Simulation summary

Crystal & Space group & System & experimental value & Functional & Remark & Result \\
\hline
hexagonal La2O3 & - & (0001) surface, 18.6 Å thick film & La2O3 (P-3m1): electron affinity = 1.9 eV & GGA-PBE & - & conduction band minimum below the vacuum level 1.6 eV \\
Cd2MnS3 & Imm2 & (010) surface, 12.1 Å thick film & - & GGA-PBEsol & - & specific surface energy 0.4 J m-2 \\
Ag4AlGa3O4Se4 & R3m & - & - & PBE+D3(BJ) & - & volumetric mass density 6.451 g cm⁻³; average distance from each atom to its closest neighbor 2.362 Å; cell length a 6.068 Å; lattice constant c 25.37 Å; average bond length from Al to its 3 closest atoms 1.823 Å; average bond length from Ga to its 3 closest atoms 1.937 Å \\
HgMgSe4Zn2 & Pmm2 & - & - & r²SCAN & - & average volume per atom 25 A^3/atom \\
GaInPt & F-43m & (110) surface, 4.4 Å thick film & - & GGA-PBE & doubtful & density of electronic states g(E) within roughly 0.2 eV on either side of the Fermi level 0.555 states/eV per atom \\
β-Co & - & - & volume = 11.17 Å³/atom (diffraction) & GGA-PBEsol & - & average volume per atom 10 A^3/atom \\
CsRbZrF6 & P-3m1 & - & - & LDA & doubtful: it includes the strain energy of another functional's geometry & heat of formation -3.6 eV atom⁻¹ \\
CuO2Zn & P3m1 & - & - & LDA & - & density of electronic states g(E) within roughly 0.4 eV on either side of the Fermi level 0.644 states/eV per atom \\